Calculated properties

LaIn(BO3)2 (space group R-3), (10-14) surface by r2SCAN meta-GGA → valence band maximum below the vacuum level 6.2 eV
SrNiCo2O6 (space group Cmcm), temperature: 300 by r2SCAN+U → largest principal value of the r2SCAN+U BTE lattice thermal conductivity tensor at room temperature 54.16 W/(m·K), average lattice thermal conductivity of the isotopically pure crystal at room temperature (BTE, r2SCAN+U) 36.77 W/(m·K), relative weight of four-phonon processes in the scattering of heat-conducting phonons at room temperature (r2SCAN+U Boltzmann transport) 3.7 %, thermal-conductivity-weighted median phonon mean free path Λ<sub>50</sub> at room temperature (Boltzmann transport, r2SCAN with Hubbard U) 38.9 nm, a-axis lattice thermal conductivity κ<sub>lat</sub> at room temperature (r2SCAN+U, phonon BTE) 45.74 W/(m·K), lattice thermal conductivity along the b axis at room temperature (BTE, r2SCAN+U) 54.16 W/(m·K)
KAl3SnP4 (space group R3m), (11-20) surface by r2SCAN+rVV10 → E<sub>vac</sub> − E<sub>F</sub> 4.4 eV
monoclinic BiScS<sub>2</sub> (space group C2/c, #15) by r2SCAN, for the best-conducting or the mean polarisation (remark: above a zero of ε1 at 1.65 eV that is too damped to count) → energy ħω_pl of the lowest plasma resonance (highest-conductivity or mean polarisation) 7.42 eV
Mg4HgCd3Zn4As8 (space group C2/c) by r2SCAN meta-GGA → LTC in the direction of easiest heat flow at room temperature from the phonon Boltzmann equation at the r2SCAN level 0.55 W/(m·K)
AlO(OH) (space group R3m) by r2SCAN meta-GGA → density 3.16 g/cm3, energy above the convex hull of competing phases 22 meV per atom, cohesive energy (E<sub>coh</sub>) 5.38 eV per atom; vs experiment: AlO(OH) (diaspore, Pnma): density = 3.36 g/cm³ (single crystal, approximate, natural mineral)
fergusonite lanthanum orthoniobate (space group C2/c, #15) by HSE06 hybrid DFT → theoretical band-gap energy 5.3 eV; vs experiment: band gap = 4.35 eV (monoclinic fergusonite, powder, UV-vis diffuse reflectance)
triclinic Sr<sub>2</sub>ZrTi(BO<sub>3</sub>)<sub>4</sub> (space group P-1, #2), gap: HSE06, wavelength: 589, thickness: 500 by r2SCAN with independent particles and HSE06's gap, at long wavelengths → zero-frequency IPA refractive index n(0) 1.81, IPA birefringence Δn(0) in the static limit 0.093
CaSc2O4 (space group Pnma) by r2SCAN meta-GGA → bulk modulus 158 GPa
wurtzite beryllium telluride, temperature: 300 by HSE06 hybrid DFT → BTE-calculated κ<sub>latt</sub> in the direction of easiest heat flow at room temperature (DFT-HSE06) 69.32 W/(m·K), average isotopically pure lattice thermal conductivity at room temperature (BTE, HSE06) 144.60 W/(m·K), relative weight of the four-phonon channel in the scattering of phonons that carry heat, from HSE06-based Boltzmann transport at room temperature 10.5 %, mean free path above which phonons carry half of the heat at room temperature (Boltzmann transport, HSE06) 149.6 nm, a-axis lattice thermal conductivity at room temperature (BTE, HSE06) 69.32 W/(m·K), BTE-calculated LTC along the b axis at room temperature using HSE06 69.32 W/(m·K)
monoclinic Sn(NH<sub>3</sub>)BrCl (space group Cm, #8) by HSE06 hybrid DFT → theoretical E<sub>g</sub> (direct) 3.51 eV
CuCrO2 (space group P63/mmc) by r2SCAN+U, at 300 K with vibrations → atomic volume at room temperature with phonon contributions (r2SCAN+U) 11.03 Å³ per atom; vs experiment: volume = 10.92 Å³/atom (diffraction)
OsSi2 (space group P4/mmm) by r2SCAN+rVV10 → average volume per atom 15 Å³ per atom
rhombohedral PbBi<sub>6</sub>S<sub>4</sub> (space group R-3m, #166) by r2SCAN meta-GGA (remark: only rough, in a semimetal) → ω<sub>p</sub>,mid/ω<sub>p</sub>,max (principal values) 1
orthorhombic Zr<sub>6</sub>ON<sub>2</sub> (space group Pnnm, #58), (112) surface by r2SCAN meta-GGA → E<sub>vac</sub> − E<sub>F</sub> 3.4 eV
orthorhombic Ni<sub>2</sub>Ir<sub>3</sub>TaO<sub>12</sub> (space group Cmmm, #65) by r2SCAN meta-GGA → ΔH<sub>f</sub> -1.4 eV per atom